Computed values

Substitutional Sc on the Cu site (ScCu) in T′-lanthanum copper oxide [I4/mmm, #139] (on 1 of 5 sublattice sites) was studied in r²SCAN, where its lattice parameter a equals 4.041 Å, its unit-cell parameter c equals 12.48 Å, its average bond length at the dopant site (4 nearest neighbors) equals 2.030 Å and its volume change per atom equals 1.351 %. Within r²SCAN, Sr substituting for Mo in MoIr3 [P63/mmc] (1 in 6) is found to have a lattice parameter a of 5.544 Å, a unit-cell parameter c of 4.447 Å, an average bond length at the dopant site (12 nearest neighbors) of 2.846 Å and a volume change per atom of 2.876 %. Within PBEsol, DyPd2Sn [Fm-3m] is found to have a lattice parameter a of 6.690 Å, a density ρ of 10.96 g/cm3, a mean nearest-neighbour (NN) spacing of 2.897 Å and a shortest interatomic distance of 2.897 Å. Experimentally, it has a = 6.72 Å (diffraction). Substitutional O on the N site (ON) (next to 3 Mo and 3 Zr) in ZrMoN<sub>2</sub> [Pnma, #62] (on 1 of 16 sublattice sites) was studied in r²SCAN, where its lattice parameter a equals 5.513 Å, its unit-cell parameter b equals 3.041 Å, its unit-cell parameter c equals 10.52 Å, its average bond length at the dopant site (6 nearest neighbors) equals 2.289 Å and its volume change per atom equals 0.084 %. MgCd<sub>3</sub>SSe<sub>3</sub> [Pm, #6] was studied in r²SCAN, where its lattice parameter a equals 6.940 Å, its unit-cell parameter b equals 4.267 Å, its unit-cell parameter c equals 7.375 Å and its lattice angle β of the conventional cell equals 90.00 °. Within r²SCAN, substitutional In on the Ge site (InGe) in Ta<sub>6</sub>AlGe [Pm-3, #200] (on 1 of 4 sublattice sites) is found to have a lattice parameter a of 5.185 Å, an average bond length at the dopant site (12 nearest neighbors) of 2.986 Å and a volume change per atom of 1.299 %. Within r²SCAN, Fe<sub>9</sub>Ge [C2/m, #12] is found to have a lattice parameter a of 12.20 Å, a unit-cell parameter b of 4.039 Å, a unit-cell parameter c of 4.972 Å, a density ρ of 8.110 g/cm3, a mean nearest-neighbour (NN) spacing of 2.465 Å and a lattice angle β of the conventional cell of 105.9 °. Experimentally, Fe0.9Ge0.1 (α solid solution, Im-3m) has a density of 7.97 g/cm³ (heat treated at 1000 C). TiSi<sub>2</sub>C<sub>3</sub> [Imm2, #44] was studied in HSE06, where its lattice parameter a equals 3.135 Å, its unit-cell parameter b equals 9.551 Å, its unit-cell parameter c equals 4.481 Å, its density ρ equals 3.467 g/cm3, its mean nearest-neighbour (NN) spacing equals 1.909 Å and its shortest interatomic distance equals 1.888 Å. Substitutional Zr on the Sc site (ZrSc) (next to 6 Ga, 2 Mn and 6 Sc) in Sc<sub>6</sub>MnGa<sub>5</sub> [Immm, #71] (on 1 of 12 sublattice sites) was studied in r²SCAN, where its lattice parameter a equals 4.675 Å, its unit-cell parameter b equals 6.589 Å, its unit-cell parameter c equals 14.03 Å, its average bond length at the dopant site (14 nearest neighbors) equals 3.035 Å and its volume change per atom equals 0.082 %. Within r²SCAN, Nb substituting for Te in NaMgLaTeO6 [P21/m] (1 in 4) is found to have a lattice parameter a of 5.565 Å, a unit-cell parameter b of 5.540 Å, a unit-cell parameter c of 7.891 Å, an average bond length at the dopant site (6 nearest neighbors) of 1.998 Å and a volume change per atom of 0.772 %. Within r²SCAN, substitutional Sb on the Te site (SbTe) in Na<sub>3</sub>TeH [P6<sub>3</sub>/mmc, #194] (on 1 of 6 sublattice sites) is found to have a lattice parameter a of 6.672 Å, a unit-cell parameter c of 5.509 Å, an average bond length at the dopant site (12 nearest neighbors) of 3.372 Å and a volume change per atom of 0.709 %. Mn substituting for Cu in CuI2O6 [P21] (1 in 4) was studied in r²SCAN, where its lattice parameter a equals 5.588 Å, its unit-cell parameter b equals 5.135 Å, its unit-cell parameter c equals 9.362 Å, its average bond length at the dopant site (4 nearest neighbors) equals 2.104 Å and its volume change per atom equals 1.188 %.